Calculated properties

orthorhombic Si4CSn3 [Pmm2] by PET-OMAD-S (machine-learned potential) → volume 21.5 Å³/atom
trigonal Ni2Ag2Cu2Al9 [P3m1], neutral Ni vacancy (site 2 of 2), 45-atom cell, μi = μi(pure element) by r2SCAN meta-GGA → formation energy 2.13 eV
orthorhombic ZnSn4 [Ccce] by DFT (PBEsol) (remark: doubtful) → density of states within about 0.2 eV of the Fermi level 0.385 states/eV per atom
monoclinic CaLu2Po4 [P2/m], neutral Po vacancy (5-fold site), 28-atom cell, μi = μi(pure element) by BEEF-vdW (remark: doubtful: it includes the strain energy of another functional's geometry) → formation energy 3.36 eV
Co2ZnAl3 [P4/mmm], (110) surface, 4.0 Å film by r2SCAN meta-GGA → mean distance to the nearest neighbour 2.486 Å, distance between the film's outermost nuclei 2.662 Å, shortest distance between two atoms 2.451 Å
Nb2CuC MAX phase by r2SCAN meta-GGA → lattice constant a 3.132 Å, lattice constant c 13.15 Å [measured: a = 3.153, c = 13.587 Å (powder, X-ray diffraction)]
rutile magnesium fluoride(110), thickness t = 13.1 Å by r2SCAN meta-GGA → ionization potential 9.37 eV
Ag2Cu [P3m1], In substituting for Ag (site 6 of 6), 1 in 24 by HSE06 hybrid DFT → substitution energy -0.28 eV
stannite-type Cu2HgGeS4, Br dopant on a S site, 1/16 substitution by DFT (PBEsol) → substitution energy 0.81 eV
trigonal AlMoCN [P3m1], neutral C vacancy, 36-atom cell, μi = μi(pure element) by r2SCAN meta-GGA → formation energy 0.81 eV
Sc3Se2S [Immm], (100) surface, 3.7 Å film by HSE06 hybrid DFT → calculated band gap 0.00 eV
orthorhombic BaAgSi(100) [Immm], thickness t = 6.7 Å by HSE06 hybrid DFT (remark: doubtful: it includes the strain energy of another functional's geometry) → surface energy 0.70 J/m2
tetragonal MgTi2Nb(110) [P4/mmm], thickness t = 9.3 Å by optB88-vdW (remark: doubtful: it includes the strain energy of another functional's geometry) → surface energy 1.75 J/m2
cubic VRuCoGa(110) [F-43m], thickness t = 6.2 Å by DFT (PBEsol) → density of states within about 0.2 eV of the Fermi level 0.767 states/eV per atom, largest spin moment on one atom 0.000 μB
hexagonal BaCu2Si [P6_3/mmc] by optB88-vdW → density of states within about 0.2 eV of the Fermi level 0.401 states/eV per atom
monoclinic Ge2N2O [Cm], Ir dopant on a Ge site, 1/12 substitution by r2SCAN meta-GGA → substitution energy 5.03 eV